Ti2Rh2Co3Ni [Fmmm] by r²SCAN => d_max from Co to its first coordination shell 2.595 Å
Al3RhCu2 [Cmmm, No. 65] by PBEsol => formation energy from the elements -0.53 eV/atom
RbKNa2MgZn3P4 [Cm] by r²SCAN+D4 (remark: doubtful) => mean high-frequency relative permittivity 7.013, orientationally averaged refractive index in the long-wavelength limit 2.648
BiHfMg [P4/nmm, No. 129] by HISS => atomic volume 23.8 Å^3/atom
NaCl-type cadmium selenide, (001) biaxial strain, ε = +2% by HSE12 (remark: doubtful) => calculated bandgap 0.71 eV; vs measured: unstrained CdSe (hexagonal, P63mc): band gap = 1.8 eV
Ti2GeSi3 [Cm] by r²SCAN+SOC => average DOS within approximately ±0.2 eV of the Fermi level 0.443 states/eV per atom
PbCdSnS3 [P3m1] by LDA => formation energy from the elements -0.57 eV/atom
Ag2B2TeS2Se [C2, No. 5] by r²SCAN (remark: doubtful: the cell and its end members may not have kept one structure) => mixing enthalpy with respect to C2 Ag2B2S3Se and C2 Ag2B2Te3Se 0.997 meV per atom
OsY [P63/mmc, No. 194] by MACE-MPA-0 (machine-learned potential) => formation energy from the elements -0.14 eV/atom
MnAuCaSi2 [I-4m2, No. 119] by MACE-MPA-0 (machine-learned potential) => formation energy from the elements -0.44 eV/atom
ordered Mg0.25Zn0.75O [P-4m2, No. 115], using the CdZn3O4 cell parameters by HSE06 => calculated minimum direct band gap 2.686 eV; vs measured: Mg0.25Zn0.75O (alloy, wurtzite, P63mc): band gap = 3.8 eV (film, 300 K, optical absorption)
ordered Sn0.1Si0.4Ge0.5 [R3m, No. 160] by PBEsol => lowest zone-centre optic mode frequency (negative when imaginary) 41.55 1/cm
Ag2GeS3 [Imm2, No. 44] by LDA => atomic volume 21.0 Å^3/atom; vs measured: Ag2GeS3 (Cmc21): volume = 22.06 Å³/atom (diffraction)
ordered Ti0.5Hf0.5N [R-3m, No. 166] by r²SCAN+SOC => average DOS within approximately ±0.2 eV of the Fermi level 0.392 states/eV per atom, average v_F 6.417 10⁵ m/s
calcium indium sulfide [Cccm, No. 66] by PET-OMat-S (machine-learned potential) => bulk modulus B_0 35 GPa
HfNb3CN3 [I4mm, No. 107] by MACE-MPA-0 (machine-learned potential) => modulus of rigidity (Hill average) 95.90 GPa, Young's modulus E in the Hill approximation 258.6 GPa, elastic stiffness coefficient c11 604.6 GPa, elastic stiffness coefficient c12 168.0 GPa, elastic stiffness coefficient c13 163.5 GPa, elastic stiffness coefficient c33 405.1 GPa
CuPt-ordered In0.5Ga0.5As by PBEsol => lowest zone-centre optic mode frequency (negative when imaginary) 46.88 1/cm, directionally averaged lattice thermal conductivity κ_L at 300 K 16.69 W/m-K, phonon thermal conductivity perpendicular to the c-axis at 300 K 17.09 W/m-K, κ_L along the c axis at 300 K 15.89 W/m-K, average lattice thermal conductivity of the isotopically pure crystal at 300 K 16.79 W/m-K; vs measured: In0.5Ga0.5As (alloy, F-43m): thermal conductivity = 0.05 W/(cm K) (polycrystal, lattice part, minimum of the alloy series)
InSc2N3 [C2/c, No. 15] by LDA => atomic volume 11.4 Å^3/atom
LuAlCO [P63mc] by HSE06 => calculated minimum direct band gap 3.362 eV
Zn2PdNiAs2 [P-4m2, No. 115], +1.5% uniaxial deformation along [100] by PET-OMat-S (machine-learned potential) => lowest zone-centre optic mode frequency (negative when imaginary) 57.69 1/cm
NiMn3 [Pm-3m, No. 221] by rMS-RPBEl (remark: doubtful) => formation energy from the elements 0.16 eV/atom
ZrPtAg2 [Cmcm] by HSE06 => calculated bandgap 0.00 eV
Cu [Fm-3m], +2% uniaxial strain along [110] by LDA => average DOS within approximately ±0.2 eV of the Fermi level 0.277 states/eV per atom, average v_F 11.53 10⁵ m/s, free-carrier plasma energy averaged over all directions 9.454 eV, mean ρ_0 × λ over crystal directions 6.373 10⁻¹⁶ Ω m², strain energy 2.296 meV per atom, stress along the uniaxial loading direction (positive for tension) 3.358 GPa; vs measured: unstrained Cu (Fm-3m): plasma energy = 8.9 eV
ScWF6 [Fm-3m] by SevenNet-0 (machine-learned potential) => modulus of rigidity (Hill average) 24.08 GPa, Young's modulus E in the Hill approximation 65.15 GPa, elastic stiffness coefficient c11 167.9 GPa, elastic stiffness coefficient c12 26.73 GPa, elastic stiffness coefficient c44 9.35 GPa, Poisson's ratio (Voigt–Reuss–Hill average) 0.353
Al2GaBSb4 [Pmm2, No. 25] by PBEsol => lowest zone-centre optic mode frequency (negative when imaginary) 48.35 1/cm
copper aluminum disulfide [P63/mmc, No. 194], uniaxially strained by +2.4% along [11-20], zero transverse strain by r²SCAN => strain energy 3.906 meV per atom, stress along the uniaxial loading direction (positive for tension) 2.738 GPa
Ga6InP5As2 [R3m, No. 160] by r²SCAN => lowest zone-centre optic mode frequency (negative when imaginary) 36.43 1/cm
Bi2SiO5 [Cmc21], -3% uniaxial strain along [100], other dimensions held by HSE06 => calculated minimum direct band gap 3.894 eV
Ta2VCo2Mo [C2/m] by PBEsol => lowest zone-centre optic mode frequency (negative when imaginary) 75.17 1/cm
ZrAg2Cs2S3Se [P1, No. 1] by PBEsol => bulk modulus B_0 26 GPa
stannite copper cadmium germanium selenide [I-42m, No. 121] by HSE12s => atomic volume 23.5 Å^3/atom
GeSb3 [R-3m] by MACE-MPA-0 (machine-learned potential) => atomic volume 30.0 Å^3/atom